Simulation summary

C$_8$H$_5$F$_3$N$_2$ in #145 by r2SCAN+rVV10 → V/N 10 A^3/atom
Fe3Si in Immm by DFT-r2SCAN → V/N 11 A^3/atom; vs experiment: Fe3Si (Fm-3m): volume 11.24 Å³/atom (diffraction)